Calculated properties

## BaAu2GeSe4 (space group P-421c)
HSE06 results
calculated bandgap energy: 2.13 eV

## PbTl4Te3 (space group I4/mcm)
r2SCAN+rVV10 results
min. optical phonon freq.: -21 cm-1
ω_max(Γ) with LO–TO splitting: 107 cm-1

## AlPtPd4I2 (space group I4/mmm)
linear response in PBEsol results
electron-phonon coupling strength: 0.17

## MgPd (space group P4/mmm)
r2SCAN results
V/N: 15.7 Å³ per atom
measured: MgPd (Pm-3m): volume 15.78 Å³/atom (diffraction)

## WO2 (space group Pbcn)
r2SCAN results
T_vis (daylight, 200 nm thick film): 1 %

## AlLiI4 (space group Pmn21)
r2SCAN+rVV10 results
remark: without LO-TO splitting
highest-frequency Γ mode without LO–TO splitting: 364 cm-1

## Li2UF5 (space group Cmmm)
r2SCAN+U results
maximum local magnetic moment: 2.59 μB
volume magnetization μ_0M: 0.00 T
energy by which FM order is favored over the best competing order: -9 meV per magnetic atom

## Ga3AsO6 (space group P-3)
r2SCAN+D4 results
sliding energy barrier: 2.67 meV/Å^2
interlayer slip barrier (harder-to-shear interface if there are two): 2.67 meV/Å^2

## Tl2AcSr (space group Fm-3m)
PBEsol results
ξ_0 (clean limit): 208 nm
λ⟨ω²⟩: 38 meV²
superconducting gap anisotropy on the Fermi surface: 8 %
λ_L (clean limit): 52 nm
logarithmic average phonon frequency ω_log: 5.8 meV

## BaH4O6 (space group C2/c)
r2SCAN results
V/N: 9.5 Å³ per atom

## Li2IrSi (space group F-43m)
r2SCAN results
crystal density: 8.02 g/cm^3
atomization energy per atom: 4.29 eV/atom
density of states at the Fermi level: 0.31 per eV per atom

## IBr2Cl (space group Pmma)
PET-OMAD, harmonic (on a structure that the potential relaxed and DFT didn't) results
frequency of the softest zone-centre optic mode with a machine-learning interatomic potential (negative when imaginary): 26 cm-1
MLIP highest zone-center phonon frequency without the non-analytical correction: 261 cm-1
minimum phonon frequency over cell-doubling q-points with a machine-learned interatomic potential (negative values denote imaginary frequencies): 12 cm-1
imaginary soft-mode frequency from an ML potential (most negative value, 0 if none): 0 cm-1
phonon ω_max (MLIP): 261 cm-1
MLIP-predicted mean phonon wavenumber: 106 cm-1